First-principles data

| crystal | space group | system | theory | volume per atom [A^3/atom] | experiment |
|---|---|---|---|---|---|
| Fe3Ge2 | R-3m | - | DFT (r2SCAN) | 13.8 | - |
| orthorhombic Sc₃P₂S | Immm, orthorhombic | - | DFT (r2SCAN) | 18.4 | - |
| BiSnO2Cl | I4mm | - | HSE06+D3 | 17.8 | - |
| chalcopyrite CuAlSe2 | I-42d | - | B3LYP | 22.9 | volume 21.54 Å³/atom (diffraction) |
| CuGaGeS4 | I-4 | - | r2SCAN+rVV10 | 19.8 | - |
| monoclinic ordered Hf₀.₅Zr₀.₅O₂ | P2₁/c, monoclinic | - | DFT (r2SCAN) | 12.7 | - |
| orthorhombic NiTeO₃ | Pnma, orthorhombic | - | r2SCAN+U | 11.7 | - |
| tetragonal In₃MgSc₄ | I4/mmm, tetragonal | no spin | DFT (r2SCAN) | 22.4 | - |
| orthorhombic Mo₃AlMgLiO₁₂ | Pna2₁, orthorhombic | - | hybrid DFT (HSE06) | 15.2 | - |
| orthorhombic Bi₂GeO₅ | Cmc2₁, orthorhombic | - | r2SCAN+rVV10 | 14.3 | volume 14.46 Å³/atom (diffraction) |
| orthorhombic HfY₃As₄ | Cmmm, orthorhombic | - | DFT (r2SCAN) | 23.1 | - |
| monoclinic V₂CoSrBa₂F₁₄ | C2/c, monoclinic | - | r2SCAN+U | 14.1 | - |